Calculated properties

Crystal  Space group  Case  Theory  Result  observed
Tb<sub>6</sub>C<sub>3</sub>Se<sub>2</sub>  C2/m, monoclinic  -  r²SCAN  compression modulus 87 GPa  -
C40 niobium disilicide  P6<sub>2</sub>22, hexagonal  -  r²SCAN  mean energy for a set of vacant lattice sites 2.46 eV  -
Cu<sub>20</sub>TaO<sub>12</sub>(AsO<sub>4</sub>)<sub>7</sub>  P1, triclinic  -  r2SCAN+U  ΔE<sub>f</sub> -1.2 eV per atom  -
Ba<sub>3</sub>ScBi<sub>3</sub>  Cmce, orthorhombic  Mn<sub>Sc</sub> center  r2SCAN+rVV10, against HSE06's band edges  E<sub>A</sub> − E<sub>V</sub> 0.25 eV; depth ΔE of the deepest defect level from the closer of E<sub>c</sub> and E<sub>v</sub> 0.25 eV  -
luzonite Ga<sub>0.75</sub>Al<sub>0.25</sub>As  P-43m, cubic  -  r2SCAN+rVV10  crystal density 4.93 g/cm³; energy relative to competing phases 4 meV per atom; cohesive energy 3.61 eV per atom  -
Ti2InN  P63/mmc  temperature: 1000, phases: crystal  r²SCAN  V<sub>cryst</sub> (AIMD, 1000 K) 14.79 Å3/atom  -
La2MgTiO6  P21/c  -  r2SCAN+rVV10  cell volume per atom 12 Å3/atom  volume 12.10 Å³/atom (diffraction)
Sc<sub>4</sub>GeSe<sub>3</sub>  P2/c, monoclinic  -  r²SCAN  crystal density 4.92 g/cm³; energy relative to competing phases -1 meV per atom; cohesive energy 5.11 eV per atom; Fermi-level density of states 0.41 per eV per atom  -
Na<sub>7</sub>Sr<sub>8</sub>CaMn<sub>8</sub>H<sub>48</sub>  F222, orthorhombic  -  r²SCAN  theoretical energy band gap 0.0 eV  -
Mg<sub>8</sub>ZnN<sub>6</sub>  P6<sub>3</sub>/mcm, hexagonal  Li<sub>Zn</sub> center  r2SCAN, against HSE06's band edges  E<sub>A</sub> − E<sub>V</sub> 0.82 eV; depth ΔE of the deepest defect level from the closer of E<sub>c</sub> and E<sub>v</sub> 0.82 eV  -
(101)-oriented ordered AgCd<sub>0.5</sub>Zn<sub>0.5</sub> surface  P4/mmm, tetragonal  -  r²SCAN  E<sub>surf</sub> 1.0 J m-2  -
anticotunnite dimagnesium silicide  -  -  r²SCAN  crystal density 2.18 g/cm³; energy relative to competing phases 89 meV per atom; cohesive energy 2.81 eV per atom; Fermi-level density of states 0.12 per eV per atom  Mg2Si (Fm-3m): density 1.9 g/cm³